Task: estimate the LDA result for chalcopyrite ZnGeP2 (I-42d).
Answer: volume 19 Å^3/atom
In experiments on ZnGeP2 (I-42d), the volume is 20.05 Å³/atom (diffraction).